{"compound": "SiO2 (silica)", "system": "film with its surfaces parallel to the (0001) planes, t ≈ 7 Å, outermost O atoms replaced with S", "method": "HSE06@PBE", "electron affinity [eV]": 3.88}
{"compound": "(010) Zn2CdMgO4 surface", "space_group": "Amm2", "system": "7.9 Å thick film", "method": "r2SCAN", "E_vac − EF [eV]": 5.58}
{"compound": "marcasite FeTe2", "space_group": "Pnnm", "system": "Co substituting for Fe, 25% Co", "method": "r2SCAN", "lattice parameter a [Å]": 5.273, "lattice parameter b [Å]": 6.243, "c-axis length [Å]": 3.883, "avg. dopant–NN distance (6 neighbors) [Å]": 2.577, "relative change in mean atomic volume [%]": 0.772}
{"compound": "(10-10) Ti3CN2 surface", "space_group": "P-3m1", "system": "7.8 Å thick film", "method": "PBEsol", "E_vac − EF [eV]": 3.90}
{"compound": "Cu2SrAs2", "space_group": "I4/mmm", "system": "zinc replacing copper, 1 of 10 replaced", "method": "LDA", "remark": "doubtful: it includes the strain energy of another functional's geometry", "substitution energy [eV]": 0.00}
{"compound": "Al2NiCo", "space_group": "P21", "system": "neutral nickel-on-cobalt antisite defect, 32 atoms per supercell", "method": "r2SCAN", "average displacement of first-nearest-neighbor atoms away from the defect site [Å]": 0.006, "greatest distance moved by any host atom [Å]": 0.022}
{"compound": "PtIr4", "space_group": "I4/m", "method": "PET-MAD-S 1.6 (machine-learned potential)", "volume [A^3/atom]": 14.4}
{"compound": "TbN (terbium nitride)", "space_group": "Fm-3m", "experimental value": "volume 15.01 Å³/atom (diffraction)", "method": "PBE", "volume [A^3/atom]": 14.8}
{"compound": "AgTe2Se", "space_group": "I4/mmm", "method": "r2SCAN+D4", "remark": "doubtful: the cell and its end members may not have kept one structure", "energy of mixing ΔE_mix (reference states: AgTe3 and AgSe3, both in space group Im-3m) [meV atom⁻¹]": -28.10}
{"compound": "(010) ordered Cd0.5Zn0.5O surface", "space_group": "Pmn21", "system": "18.3 Å thick film", "method": "HSE03", "theoretical band gap Eg [eV]": 0.64}
{"compound": "ordered W0.5Mo0.5O3", "space_group": "Pmn21", "system": "freestanding sheet, 1L nanosheet", "method": "rVV10", "remark": "doubtful", "valence band maximum below the vacuum level [eV]": 8.24}
{"compound": "ordered MoS0.5Se1.5", "space_group": "P3m1", "system": "antimony replacing selenium (site 1 of 3), 1 of 12 replaced", "method": "PBE+D3(BJ)", "remark": "doubtful", "total magnetization of the cell [Bohr magnetons]": 0.473, "max. atomic spin moment ms [Bohr magnetons]": 0.058}